First-principles data

ordered In0.875Al0.125As0.25Sb0.75 [Pm], cell parameters taken from Ga7AlAs2Sb6 | DFT (PBEsol) | DOS near EF (about ±0.4 eV) 0.070 states/eV per atom
CoCu2O3 [Cmmm] | DFT (r2SCAN) (remark: not the ground state) | DOS near EF (about ±0.2 eV) 0.400 states/eV per atom | spin polarization near EF -11.13 % | largest local magnetic moment (spin contribution) 2.601 μ_B
V5Ru4Pt [P4/mmm], on the lattice of V5Ru4Co | BLYP | net spin moment 0.32 μB/atom
Hg3Ag [Pmm2] | WC (remark: doubtful: it relaxed to a cell whose proportions differ from the given one's by over 8%) | DOS near EF (about ±0.2 eV) 0.239 states/eV per atom | average band velocity magnitude at EF 12.40 10⁵ m/s
V3Ag2 [I4/mmm], cell parameters taken from Ti3Ag2 | PET-OMat-S (machine-learned potential) | bulk modulus K 65 GPa
Nb4Ag3Au5 [I4mm] | MACE-MPA-0 (machine-learned potential) | enthalpy of formation -0.08 eV per atom
ZnAs2F12 [P-1] | HSE06+D3(BJ) | calculated smallest direct gap 6.949 eV
Sc5RuPd4 [P4/mmm] | SevenNet-l3i5 (machine-learned potential) | G_VRH 26.38 GPa | VRH Young's modulus 73.94 GPa | elastic stiffness coefficient c11 156.5 GPa | elastic stiffness coefficient c12 109.9 GPa | elastic stiffness coefficient c13 110.4 GPa | elastic stiffness coefficient c33 152.9 GPa
PtRh4 [I4/m] | DFT (PBEsol) | bulk modulus K 295 GPa
ordered Rb0.5Na0.5CuH2 [F-43m] | DFT (PBEsol) | enthalpy of formation -0.06 eV per atom
Cr3Fe3Ga2 [Pmmm] | MACE-MPA-0 (machine-learned potential) | G_VRH 65.95 GPa | VRH Young's modulus 171.6 GPa | νH 0.301 | aggregate compressional wave velocity VP 5.487 km s⁻¹ | transverse acoustic velocity vT in polycrystalline form 2.930 km s⁻¹ | θD from the mean sound velocity 419.8 K
LaAlH6 [R-3m] | PET-OMat-S (machine-learned potential) | elastic stiffness coefficient c44 11.44 GPa | νH 0.325
C22H18O2 [P-1], at 4 GPa | rVV10 | volume per atom 7.6 Å3/atom [expt.: C22H18O2 (P-1) at ambient pressure: volume = 9.35 Å³/atom (100 K, diffraction)]
AuCo2InSn4 [P-3m1] | DFT (PBEsol) | enthalpy of formation -0.11 eV per atom
Eu3SnZnTe5 [R3m], under biaxial strain of -1.5% in the (0001) plane | DFT (r2SCAN) | volume per atom 31.9 Å3/atom
AuAlGeSe4 [I-4] | DFT (PBEsol) | CBM effective mass 0.11 mₑ